DFT (PBEsol) predicts that Ga$_{3}$AlN$_{4}$ (gallium aluminum nitride) [#156] (+1% biaxial strain in the (10-10) plane, other dimensions held) has a calculated E$_{g}$ of 2.1 eV. Measurements on Al0.25Ga0.75N (alloy, amorphous) find an optical gap of 4.1 eV (film, from transmission cutoff near 300 nm, UV-visible transmission). revPBE predicts that Nb$_{3}$MoN$_{4}$ (niobium molybdenum nitride) [#221] has a calculated E$_{g}$ of 0.0 eV. GW (G0W0@PBE) predicts that In$_{2}$GaAlN$_{4}$ (indium gallium aluminum nitride) [#6] has a calculated E$_{g}$ of 1.7 eV. HSE06@PBE gives W$_{3}$MoO$_{12}$ (tungsten molybdenum oxide) [#75] a calculated E$_{g}$ of 2.3 eV. HSE06 hybrid DFT gives akimotoite (MgSiO$_{3}$) [#148] (-3% biaxial strain in the (0001) plane, other dimensions held) a calculated E$_{g}$ of 8.4 eV. Experiment gives unstrained MgSiO3 (enstatite, Pbca) a band gap of 8.8 eV (300 K, normal-incidence specular reflectance). PBE+D3(BJ) predicts that Ge$_{2}$CO$_{2}$ [#119] (-2.4% biaxial strain in the (001) plane) has a calculated E$_{g}$ of 1.6 eV. PBE0@PBE predicts that BaPbF$_{4}$ (barium lead fluoride) [#166] has a calculated E$_{g}$ of 6.9 eV. WC gives Sn2Si3Ge5 [I-4m2] (-1.5% biaxial strain in the (100) plane) a calculated E$_{g}$ of 0.0 eV. DFT (PBEsol) gives IrSb3 [Im-3] (-1.6% uniaxial strain along [111]) a calculated E$_{g}$ of 0.2 eV. HSE06@PBE predicts that PbSb2O6-type CaSb2O6 [P-31m] (+1.5% uniaxial strain along [1-100]) has a calculated E$_{g}$ of 4.5 eV. Experimentally, unstrained CaSb2O6 (P-31m) has a band gap of 5.0 eV (powder, optical). B3LYP predicts that ZrSiO4 [F-43m] (-1.5% biaxial strain in the (110) plane) has a calculated E$_{g}$ of 6.6 eV. When unstrained ZrSiO4 (amorphous) is measured, the band gap is 6.0 eV. AM05 predicts that InGaZnO4 [R3m] (+2% uniaxial strain along [11-20], other dimensions held) has a calculated E$_{g}$ of 1.1 eV. Experimentally, unstrained InGaZnO4 (R-3m) has a band gap of 3.27 eV (powder, optical gap).